| formula | symmetry | system | experiment | functional | remark | result |
|---|---|---|---|---|---|---|
| magnesium chromate(VI) | Cmcm | - | a = 5.497, b = 8.368, c = 6.147 Å (diffraction, on the paper's own axes) | PBEsol | - | a-axis lattice constant 5.479 Å; b-axis lattice constant 8.340 Å; cell length c 6.376 Å |
| Cd3SeS2(100) surface | Imm2 | 10.4 Å thick | - | HSE06@PBE | - | VBM depth below vacuum 6.46 eV |
| GeC5Si2 | Cm | (010) surface, 7.5 Å film | - | r2SCAN | - | work function Φ 5.05 eV |
| Hf2ZrTi3H6 | Pm | - | - | PBE | - | calculated density 7.254 g/cm3; mean nearest-neighbour distance 1.918 Å; a-axis lattice constant 5.665 Å; b-axis lattice constant 3.123 Å; cell length c 7.761 Å; conventional unit cell angle β 94.59 degrees |
| In4PN3 | P-43m | - | - | PBEsol | - | calculated energy of the lowest unoccupied state relative to the highest occupied state 0.000 eV |
| Co-Ag compound CoAg | P-6m2 | - | - | PBE | doubtful: it includes the strain energy of another functional's geometry | heat of formation 0.50 eV atom⁻¹ |
| ReWS2Se2 | Pm | - | - | PBE+D3(BJ) | - | density of states N(E) averaged over approximately EF ± 0.4 eV 0.383 states/eV per atom; alloy formation enthalpy from the R3m parent compounds WSSe and ReSSe -1.486 meV atom⁻¹ |
| aluminium | Fm-3m | - | bulk modulus = 72 GPa (298 K) | r2SCAN | - | K0 92 GPa |